formula; symmetry; case; method; remark; result; measured
2H-SiC; P63mc; Ga substituting for Si, 5.56% Ga; PBEsol0; -; calculated energy separation between the highest filled and lowest empty states 0.000 eV; -
trigonal Sn2S2SeTe; No. 156; V_Te^× defect, 24-atom cell; PBE+D3(BJ); -; "average outward displacement of the defect's nearest neighbors -0.100 Å; maximum change in position of a host atom 0.371 Å"; -
As2Se3 (arsenic triselenide); -; nanosheet; PBE; doubtful; lattice parameter a 4.506 Å; -
spinel cadmium aluminate; No. 227; -; MACE-MPA-0 (machine-learned potential); -; E_form -2.58 eV atom⁻¹; formation enthalpy -1917 kJ/mol (298 K, Kubaschewski's thermochemical tables)
monoclinic Si2CGe(010) slab; No. 8; 8.6 Å film; PBEsol; -; surface energy 0.77 J m⁻²; -
SiO2; C2221; (110) surface, 4.4 Å film; SCAN; -; VBM depth below vacuum 8.78 eV; SiO2 (amorphous): ionisation energy 9.4 eV
rutile iridium oxide(100) slab; -; 11.3 Å film; r²SCAN+rVV10; -; surface energy 2.70 J m⁻²; -
cubic InBi (indium bismuthide); No. 216; (110) slab, 9.7 Å film; PBE; -; VBM depth below vacuum 4.15 eV; -